Simulation summary

According to r²SCAN+rVV10, Fe3Sb2 (P63/mmc) has a V/N of 16.8 A^3/atom. At the r2SCAN level, rhombohedral Mn2Co4Ga intermetallic (R-3m, #166) shows a V/N of 11.5 A^3/atom. At the PBEsol level, orthorhombic titanium manganese aluminum hydride Ti3Mn4AlH (Pmmm, #47) shows a V/N of 11.6 A^3/atom. At the r²SCAN+rVV10 level, orthorhombic vanadium molybdenum oxide V2MoO8 (Pmmn, #59) shows a V/N of 12.9 A^3/atom. In experiments on V2MoO8 (Cmm2), the volume is 13.18 Å³/atom (diffraction). At the r²SCAN+rVV10 level, triclinic AuCAs (P-1, #2) shows a V/N of 17.2 A^3/atom. According to r²SCAN+U, monoclinic niobium vanadium oxide NbV2O6 (C2/m, #12) has a V/N of 12.4 A^3/atom. According to r2SCAN, monoclinic calcium scandium oxide Ca2Sc2O5 (C2/m, #12) has a V/N of 13.4 A^3/atom. At the r²SCAN+rVV10 level, tetragonal lanthanum cobalt arsenide LaCo2As3 (I4/mmm, #139) shows a V/N of 19.4 A^3/atom. According to r²SCAN+rVV10, monoclinic TeSeO (P21, #4) has a V/N of 23.8 A^3/atom. According to r2SCAN, cubic protactinium silicide Pa3Si (Pm-3n, #223) has a V/N of 23.5 A^3/atom. According to r²SCAN+rVV10, orthorhombic trisilver arsenide (Imm2, #44) has a V/N of 17.5 A^3/atom. According to r²SCAN+U, monoclinic indium titanium fluoride InTiF4 (P21, #4) has a V/N of 18.5 A^3/atom. At the r2SCAN level, cubic Th2OsGa intermetallic (Fm-3m, #225) shows a V/N of 23.7 A^3/atom. According to r²SCAN+rVV10, hexagonal Zr2Te3F2 (P-6m2, #187) has a V/N of 23.4 A^3/atom. At the r2SCAN level, monoclinic calcium tungsten silicide Ca2W3Si4 (P21/c, #14) shows a V/N of 16.6 A^3/atom. According to r2SCAN, La3Co2C3 (Pm) has a V/N of 18.1 A^3/atom. According to PBEsol, monoclinic titanium tantalum carbide TiTa3C (Pm, #6) has a V/N of 14.9 A^3/atom. According to HSE06, monoclinic Zn2HfGeO6 (P21/c, #14) has a V/N of 12.6 A^3/atom. According to r2SCAN, tetragonal vanadium iron carbide V3Fe2C2 (I4/mmm, #139) has a V/N of 10.5 A^3/atom. At the r2SCAN level, cubic manganese iron carbide MnFe3C (Pm-3m, #221) shows a V/N of 11.4 A^3/atom. At the r²SCAN+U+rVV10 level, monoclinic cobalt tin niobium oxide CoSnNbO6 (P2, #3) shows a V/N of 11.1 A^3/atom. According to r²SCAN+rVV10, trigonal manganese scandium hafnium selenide MnSc2HfSe6 (P-3m1, #164) has a V/N of 23.6 A^3/atom. According to r2SCAN, Co3Pt (P-6m2) has a V/N of 12.2 A^3/atom. At the r²SCAN+rVV10 level, orthorhombic gallium sulfide Ga3S4 (Pnnm, #58) shows a V/N of 23.6 A^3/atom. According to r²SCAN+rVV10, trigonal zinc zirconium sulfide Zn3ZrS5 (P3m1, #156) (spin polarisation off) has a V/N of 20.5 A^3/atom. According to r2SCAN, ZrSnGe (Immm) has a V/N of 22.6 A^3/atom. According to r²SCAN+rVV10, trigonal Sc2SbS5 (P-3m1, #164) has a V/N of 22.1 A^3/atom. At the r²SCAN+U level, orthorhombic calcium copper oxide CaCu2O3 (Pmmn, #59) shows a V/N of 12.1 A^3/atom. At the r2SCAN level, monoclinic palladium titanium molybdenum oxide PdTiMoO6 (C2/c, #15) shows a V/N of 12.9 A^3/atom. According to r2SCAN, triclinic Ag3(HSeO4)(SeO4) (P1, #1) has a V/N of 13.7 A^3/atom. At the r2SCAN level, orthorhombic LaThFe4Ge3Si (Amm2, #38) shows a V/N of 17.7 A^3/atom. At the r2SCAN level, rhombohedral RbKLiAlH6 (R-3m, #166) shows a V/N of 12.8 A^3/atom.